Simulation summary

According to SOGGA11, rhombohedral ZnMn₂CrO₆ [R3, rhombohedral] ((0001) plane strained biaxially by +1.5%, remaining dimensions unchanged) has a largest spin moment on one atom of 3.183 μB.

At the HSE06 level, tetragonal MnReIr₈ [P4/m, tetragonal] (UUD spin structure) shows a largest spin moment on one atom of 3.909 μB.

At the MS0 level, hexagonal CeBr₃ [P6₃/m, hexagonal] shows a largest spin moment on one atom of 0.914 μB.

At the HSE06 level, triclinic FeWO₄ [P1̄, triclinic] shows a largest spin moment on one atom of 3.671 μB. As measured, FeWO4 (P2/c) has an ordered moment of 4.75 μB (for Fe, 30 K, neutron powder diffraction).

At the HSE06 level, trigonal TiMn₂Se₆ [P3̄m1, trigonal] (pressure: 4 GPa) shows a largest spin moment on one atom of 3.646 μB.

At the HISS level, CoSnF6 [I4/m] (spins alternating (110) planes) shows a largest spin moment on one atom of 2.744 μB.

At the WC level, tetragonal Rb₂NiF₄ [I4/mmm, tetragonal] (parallel magnetic moments) shows a largest spin moment on one atom of 1.691 μB.

According to BEEF-vdW, Mg2MnSe3 [Imm2] has a largest spin moment on one atom of 4.287 μB.

According to HSE06, trigonal MnCr₂O₈ [P3̄, trigonal] (120° spin-spiral state) has a largest spin moment on one atom of 2.854 μB and an energy relative to the parallel start of 6.417 meV per Mn atom.

According to r2SCAN, trigonal MnSe [P3̄m1, trigonal] (-1% equibiaxial strain in (0001)) has a largest spin moment on one atom of 4.160 μB.

At the TM level, monoclinic CuCoP₂O₇ [C2, monoclinic] (pressure: 8 GPa) shows a largest spin moment on one atom of 2.763 μB.

At the HSE06 level, trigonal Ba₃ScFe₂O₉ [P3̄m1, trigonal] shows a largest spin moment on one atom of 3.464 μB.

At the HSE06 level, orthorhombic CaMgMn₄O₁₀ [Amm2, orthorhombic] (remark: not the ground state) shows a largest spin moment on one atom of 2.441 μB.

At the PBEsol level, MoPO5 [C2/c] shows a largest spin moment on one atom of 0.852 μB.

According to LDA (VWN), Ge2MnSe4 [C2/m] (spins parallel) has a largest spin moment on one atom of 2.703 μB.

According to r2SCAN+rVV10, monoclinic MnPt₂Se₆ [C2/m, monoclinic] (ferromagnetic configuration) has a largest spin moment on one atom of 3.391 μB.

According to EV93, trigonal K₂BaMnV₂O₈ [P3̄m1, trigonal] (+1% equibiaxial strain in (112̄0)) has a largest spin moment on one atom of 4.430 μB.

At the HSE06 level, monoclinic Cs₂NiRhS₄ [P2/c, monoclinic] shows a largest spin moment on one atom of 1.246 μB.

At the r2SCAN+SOC level, rhombohedral CuSiO₃ [R3c, rhombohedral] shows a largest spin moment on one atom of 0.634 μB and a largest orbital moment on one atom, in size of 0.084 μB.

According to LDA+U, monoclinic U₂N₃I₃ [Pm, monoclinic] has a largest spin moment on one atom of 0.884 μB.

At the PBEsol level, LiLu2FeO6 [R-3] (spins up-up-down) shows a largest spin moment on one atom of 2.289 μB and an energy relative to the parallel start of -14.97 meV per Fe atom.

At the HSE12s level, rhombohedral Cu₂MoCl₆ [R3̄, rhombohedral] (+1.5% equibiaxial strain in (0001)) shows a largest spin moment on one atom of 1.795 μB.

At the r2SCAN+SOC level, monoclinic Na₂US₃ [C2/m, monoclinic] shows a largest spin moment on one atom of 1.939 μB and a largest orbital moment on one atom, in size of 1.166 μB.

At the r2SCAN+D3(BJ)+SOC level, β-O [R3̄m, rhombohedral] (+2% equibiaxial strain in (0001)) shows a largest spin moment on one atom of 0.831 μB and a largest orbital moment on one atom, in size of 0.000 μB.